Computed values

When Al4CuNi3 in P2/m is calculated with GGA-PBEsol, the volume per atom is 12.2 Å3/atom.
We ran GGA-PBEsol on HfIn5Rh in P4/mmm and found that its volume per atom is 21.1 Å3/atom.
Measurements on C4H6N2S2Sn (Pmmn) find a volume of 13.92 Å³/atom (174 K, diffraction). When C4H6N2S2Sn in Pmmn is calculated with r2SCAN+rVV10+SOC, the volume per atom is 13.5 Å3/atom.
When Ti5Ta in P-62m is calculated with HSE12s, the volume per atom is 17.4 Å3/atom.
We ran HSE06 on Rh8V in I4/mmm (at 6 GPa) and found that its volume per atom is 13.1 Å3/atom.
Experiment gives As2Ni (Pnnm) a volume of 16.29 Å³/atom (diffraction). We ran r²SCAN on beta-As2Ni and found that its volume per atom is 16.2 Å3/atom.
We ran r²SCAN on Cl4LiLu in I41/a and found that its volume per atom is 21.8 Å3/atom.
We ran r²SCAN on Al4Co4TaTi3 in Pmm2 (+1% biaxial strain in the (001) plane) and found that its volume per atom is 13.7 Å3/atom.
When SnO2 (P42/mnm) is measured, the volume is 11.92 Å³/atom (diffraction). When fluorite-type SnO2 in Fm-3m is calculated with rev-vdW-DF2, the volume per atom is 11.2 Å3/atom.
In experiments on C6H4S4 (P-1), the volume is 14.46 Å³/atom (100 K, diffraction). We ran r2SCAN+rVV10 on C6H4S4 in P-1 and found that its volume per atom is 13.9 Å3/atom.
When Mo2ReS8Sn in Pm is calculated with r2SCAN+D3(BJ), the volume per atom is 19.1 Å3/atom.
When Al6MoW2 in C222 (at 6 GPa) is calculated with CHGNet 0.3.0 (machine-learned potential), the volume per atom is 14.8 Å3/atom.
When MoPdTi2 in P4/mmm is calculated with LDA, the volume per atom is 14.9 Å3/atom.
We ran HSE06 on TaV7 in I4/mmm and found that its volume per atom is 13.7 Å3/atom.
When Ca2SrTe3 in C2/m (Immm order) is calculated with MACE-MPA-0 (machine-learned potential), the volume per atom is 34.5 Å3/atom.
When FeMn in Pmma is calculated with MACE-MPA-0 (machine-learned potential), the volume per atom is 10.4 Å3/atom.
We ran r2SCAN+rVV10 on Ir2B3 in P63/mmc and found that its volume per atom is 10.1 Å3/atom.
We ran r²SCAN on MgTaIr2 in P4/mmm and found that its volume per atom is 15.7 Å3/atom.
We ran rVV10 on HfSe10Zr in Amm2 (-2.4% biaxial strain in the (001) plane) and found that its volume per atom is 26.0 Å3/atom.
We ran r²SCAN on CsF10P2Rb3 in Pmm2 and found that its volume per atom is 19.5 Å3/atom.
We ran HSE06 on Al2LaO6Y in P-3m1 and found that its volume per atom is 12.6 Å3/atom.
We ran HSE06 on RbK2Cu3P2 in R-3m (+0.75% uniaxial strain along [11-20]) and found that its volume per atom is 24.5 Å3/atom.
When Al4Co3Cu in P4/mmm is calculated with MACE-MPA-0 (machine-learned potential), the volume per atom is 11.9 Å3/atom.
We ran GGA-PBEsol on GeO4Zn3 in P1 and found that its volume per atom is 14.0 Å3/atom.
We ran PET-MAD-S 1.6 (machine-learned potential) on Ru2Ni6Si3Ge in Pm and found that its volume per atom is 11.7 Å3/atom.
Experimentally, AsSbU (P4/nmm) has a volume of 24.32 Å³/atom (diffraction). We ran r²SCAN on AsSbU in P4/nmm and found that its volume per atom is 24.9 Å3/atom.
When Mo3Au in Pm-3n is calculated with r2SCAN+rVV10, the volume per atom is 15.7 Å3/atom.
We ran r2SCAN+D3(BJ) on Cd3Hg5O8 in P1 (at 4 GPa) and found that its volume per atom is 14.0 Å3/atom.
When Nb2TaTiW4 in R-3m is calculated with r²SCAN, the volume per atom is 16.6 Å3/atom.
When GaGeY in P63/mmc is calculated with r2SCAN+SOC, the volume per atom is 20.5 Å3/atom.
When B4Hf3 in Immm is calculated with PET-OMat-S (machine-learned potential), the volume per atom is 11.6 Å3/atom.
When He in Fm-3m is calculated with rVV10 (remark: doubtful: two programs disagree under rVV10), the volume per atom is 16.7 Å3/atom.